In₃SbTe₂ [#71]; r2SCAN; lattice constant a 4.362 Å; lattice constant b 6.146 Å; lattice constant c 13.15 Å; density 6.794 g/cm³; mean distance to the nearest neighbour 3.047 Å; shortest distance between two atoms 3.018 Å
BaSbAs2 [C2/m], Bi substituting for Sb, 1 in 8; r2SCAN; lattice constant a 10.39 Å; lattice constant b 8.064 Å; lattice constant c 6.302 Å; mean distance from the doped site to its 3 nearest neighbours 2.799 Å; change in volume per atom 0.415 %
ZnInAlTe₄ [#82]; r2SCAN; lattice constant a 6.197 Å; lattice constant c 11.99 Å
Hf₂NbTe₂ [#139]; r2SCAN+D3(BJ); lattice constant a 3.636 Å; lattice constant c 17.97 Å; density 9.857 g/cm³; mean distance to the nearest neighbour 2.933 Å; mean spacing of the layers 8.986 Å
In₃As₂Sb [#36]; r2SCAN; lattice constant a 4.418 Å; lattice constant b 22.92 Å; lattice constant c 7.263 Å; density 5.565 g/cm³; mean distance to the nearest neighbour 2.676 Å; shortest distance between two atoms 2.643 Å
Ir₅Rh₂Co₇ [#156], platinum dopant on a cobalt site (site 6 of 7), doped with 4.76% platinum; r2SCAN; lattice constant a 2.667 Å; lattice constant c 29.31 Å; mean distance from the doped site to its 12 nearest neighbours 2.633 Å; change in volume per atom 0.822 %
MnNi₄Ge, film, in (100) orientation,, ca. 11 Å thick, in the ordered crystal's own setting; PBEsol; lattice constant a 3.487 Å; lattice constant b 5.064 Å; mean distance to the nearest neighbour 2.443 Å; height between the outermost atoms 9.827 Å
ordered In₀.₈₇₅Al₀.₁₂₅P₀.₁₂₅Sb₀.₈₇₅ [#6]; PBEsol; lattice constant a 6.656 Å; lattice constant b 5.575 Å; lattice constant c 11.03 Å; β of the conventional cell 92.44 °
Al7P2As5 [Imm2], Si substituting for As (site 3 of 3), 1 in 10; r2SCAN; lattice constant a 3.946 Å; lattice constant b 27.94 Å; lattice constant c 5.648 Å; mean distance from the doped site to its 4 nearest neighbours 2.448 Å; change in volume per atom 0.237 %
BaScCuS3 [Cmcm], As substituting for S (6-fold site), 1 in 18; r2SCAN; lattice constant a 3.896 Å; lattice constant b 13.51 Å; lattice constant c 9.837 Å; mean distance from the doped site to its nearest neighbour 2.358 Å; change in volume per atom 0.680 %
PtAg₃ [#221]; r2SCAN; lattice constant a 4.054 Å; density 12.92 g/cm³; mean distance to the nearest neighbour 2.867 Å; mean distance from Pt to its 12 nearest neighbours 2.867 Å
ordered Mg₀.₂Cd₀.₈O [#139]; HSE06; lattice constant a 3.279 Å; lattice constant c 23.12 Å; density 7.400 g/cm³; mean distance to the nearest neighbour 2.239 Å; shortest distance between two atoms 2.137 Å
Cu3AsSe4 [I-42m], Cr substituting for As, 1 in 4; r2SCAN; lattice constant a 5.537 Å; lattice constant c 11.07 Å; mean distance from the doped site to its 4 nearest neighbours 2.378 Å; change in volume per atom -0.961 %
Lu3NiPd2Pb3 [P-6]; r2SCAN (remark: doubtful: the k-mesh, or the interpolation on it, may be too coarse); lattice constant a 7.548 Å; lattice constant c 3.869 Å
TiRhCoSn [#216]; PBEsol (remark: not the ground state); lattice constant a 6.163 Å; density 9.318 g/cm³; mean distance to the nearest neighbour 2.669 Å; shortest distance between two atoms 2.669 Å
Ga7P2As4Sb [R3m]; r2SCAN; lattice constant a 4.010 Å; lattice constant c 68.85 Å
La2Ni3P4 [P-4m2]; r2SCAN; lattice constant a 4.032 Å; lattice constant c 9.227 Å
ordered Ga₀.₇₅Al₀.₂₅P₀.₂₅As₀.₇₅ [#156], antimony dopant on a phosphorus site, 1 of 4 replaced; r2SCAN; lattice constant a 3.991 Å; lattice constant c 13.14 Å; mean distance from the doped site to its 4 nearest neighbours 2.577 Å; change in volume per atom 2.269 %
IrCo₅Al₂ [#38], palladium dopant on an iridium site, 1 of 4 replaced; r2SCAN (remark: doubtful: the cells may differ in a second way, such as a distortion that only some of them made, so their differences needn't come from the stated change); lattice constant a 4.206 Å; lattice constant b 5.021 Å; lattice constant c 9.066 Å; mean distance from the doped site to its 12 nearest neighbours 2.586 Å; change in volume per atom 0.309 %
La2Pd6Al, (10-10) film, about 10 Å thick (on the ordered crystal's own axes); PBEsol; lattice constant a 5.721 Å; lattice constant b 5.854 Å; mean distance to the nearest neighbour 2.557 Å; height between the outermost atoms 8.149 Å
D019 WIr3 [P63/mmc], Y substituting for W, 16.7% Y; r2SCAN; lattice constant a 5.538 Å; lattice constant c 4.436 Å; mean distance from the doped site to its 12 nearest neighbours 2.818 Å; change in volume per atom 1.971 %
Zr₃NbCo₈ [#160], tantalum dopant on a zirconium site (next to 12 Co, 1 Nb and 3 Zr), doped with 16.7% tantalum; r2SCAN; lattice constant a 4.793 Å; lattice constant c 23.48 Å; mean distance from the doped site to its 16 nearest neighbours 2.832 Å; change in volume per atom -0.955 %
ScHf3Al8 [P3m1], Pb substituting for Al (site 3 of 4), 1 in 24; r2SCAN; lattice constant a 5.270 Å; lattice constant c 8.742 Å; mean distance from the doped site to its 6 nearest neighbours 2.771 Å; change in volume per atom 1.604 %
AgAlSe₂ [#115]; HSE06; lattice constant a 3.949 Å; lattice constant c 6.352 Å
Zn₃BPO₇ [#8], sulfur dopant on an oxygen site (site 1 of 9), 1 of 28 replaced; HSE06; lattice constant a 9.690 Å; lattice constant b 12.92 Å; lattice constant c 4.938 Å; mean distance from the doped site to its nearest neighbour 2.045 Å; change in volume per atom 1.275 %
Mg₂Zn₅S₆Se [#160], aluminum dopant on a zinc site (site 5 of 5), 1 of 15 replaced; r2SCAN; lattice constant a 3.907 Å; lattice constant c 66.87 Å; mean distance from the doped site to its 4 nearest neighbours 2.294 Å; change in volume per atom 0.702 %
YScIn₂N₄ [#12], lutetium dopant on a scandium site, 1 of 4 replaced; r2SCAN; lattice constant a 21.55 Å; lattice constant b 3.338 Å; lattice constant c 5.786 Å; mean distance from the doped site to its 6 nearest neighbours 2.362 Å; change in volume per atom 0.906 %
Ti₃Nb₂Al₂C₃ [#160], zirconium dopant on a niobium site (site 2 of 2), doped with 25% zirconium; r2SCAN; lattice constant a 3.106 Å; lattice constant c 49.09 Å; mean distance from the doped site to its 3 nearest neighbours 2.260 Å; change in volume per atom 2.037 %
Ga4Al4As7Sb [Cm], Ge substituting for Al (site 4 of 4), 1 in 8; r2SCAN; lattice constant a 26.52 Å; lattice constant b 4.090 Å; lattice constant c 7.024 Å; mean distance from the doped site to its 4 nearest neighbours 2.520 Å; change in volume per atom 0.765 %
y-Y₂Si₂O₇; r2SCAN; lattice constant a 5.038 Å; lattice constant b 8.074 Å; lattice constant c 7.342 Å; vs measured: a = 5.036, b = 8.065, c = 7.327 Å (single crystal, single-crystal X-ray diffraction, on the paper's own axes)
Cd4HgSTe4 [R3m]; r2SCAN; lattice constant a 4.547 Å; lattice constant c 55.64 Å
Fe₂O₃ [#167], tungsten dopant on an iron site, 1 of 16 replaced; PBEsol; lattice constant a 4.771 Å; lattice constant c 13.75 Å; mean distance from the doped site to its 6 nearest neighbours 1.948 Å; change in volume per atom 7.558 %